Crystal; Space group; System; Functional; Remark; Result; experiment
SrMgCu2Ga2; P-3m1; -; HSE06; -; computed band gap 0.00 eV; -
Cd2AlBiO6; R3, No. 146; -; vdW-DF-cx; -; cell volume per atom 12.1 Å3/atom; -
WRuNi2; P4/mmm, No. 123; -; PBEsol; doubtful; mean Fermi speed 2.683 10⁵ m/s; -
ordered HgSe0.8Te0.2; R3m, No. 160; uniaxially strained by +2.4% along [0001], zero transverse strain; r2SCAN; -; computed band gap 0.00 eV; -
MgGaAlO4; R3m, No. 160; -; G0W0+BSE; -; n(589 nm) with excitonic effects 1.817; -
Mg3VO4; P2/c, No. 13; -; optB88-vdW; -; total magnetic moment per atom 0.00 Bohr magnetons per atom; -
chlorofluoromethane (CH2ClF); P2_1, No. 4; at 2 GPa; HSE06+D3; -; computed minimum direct band gap 8.118 eV; -
Rb2TlPO4; Imm2, No. 44; -; r2SCAN; -; electron effective mass m* 1.13 m_0; -
PbLa2SnO6; R3, No. 146; -; HSE06; -; cell volume per atom 16.3 Å3/atom; -
AuS2I; C2221; -; rev-vdW-DF2; -; cell volume per atom 29.5 Å3/atom; -
BAl2N3; Cmc2_1, No. 36; -; r2SCAN; -; enthalpy of formation -1.41 eV/atom; -
lithium thioindate (LiInS2); P-4m2, No. 115; -; PET-OMat-S (machine-learned potential); -; "elastic constant C44 21.29 GPa; polycrystalline Poisson's ratio ν (Hill average) 0.305; longitudinal acoustic velocity (polycrystalline average) 4.343 km s⁻¹; speed of sound (shear waves, polycrystal) 2.300 km s⁻¹; elastic Debye temperature θ_D 268.4 K"; -
BaNi2Si; R-3m; -; MACE-MPA-0 (machine-learned potential); -; lowest optical-branch frequency at the BZ center (negative for an imaginary mode) 52.22 cm^-1; -
Ag2HgSiSSe3; Cm, No. 8; -; PBEsol; -; enthalpy of formation -0.26 eV/atom; -
Sc4Sb3Se; Pm-3m, No. 221; -; optB86b-vdW; -; density of states within about 0.2 eV of the Fermi energy 0.313 states/eV per atom; -
TiAg2In4; P4/mmm, No. 123; -; PET-MAD-S 1.6 (machine-learned potential); -; lowest optical-branch frequency at the BZ center (negative for an imaginary mode) 51.34 cm^-1; -
VRe; Pm-3m, No. 221; -; r2SCAN; -; cell volume per atom 13.8 Å3/atom; -
Ag2InScO4; P-3m1, No. 164; -; MACE-MPA-0+D3(BJ) (machine-learned potential); -; enthalpy of formation -1.82 eV/atom; -
Nb3Pd; Cmmm, No. 65; -; r2SCAN; -; cell volume per atom 17.1 Å3/atom; -
ordered Ta2.5Nb0.5Rh; P-4m2, No. 115; -; r2SCAN-L; -; density of states within about 0.2 eV of the Fermi energy 0.517 states/eV per atom; -
TeSe2; C2/m; -1% uniaxial strain along [001]; optPBE-vdW; without LO-TO splitting; top zone-centre optical mode 196 cm^-1; -
RbLi2F3; Immm; -; BLYP; -; cell volume per atom 13.2 Å3/atom; -
double perovskite Sr2CrSbO6; C2/m, No. 12; -; PBEsol+SOC; -; "maximum spin magnetic moment on a single atom 2.710 μ_B; maximum absolute local orbital moment 0.049 μ_B"; Sr2CrSbO6 (P-1): ordered moment = 2.368 μB (for Cr, 2 K, neutron powder diffraction)
Mn2NiAl3; P4/mmm; -; HSE06; "doubtful; without LO-TO splitting"; top zone-centre optical mode 312 cm^-1; -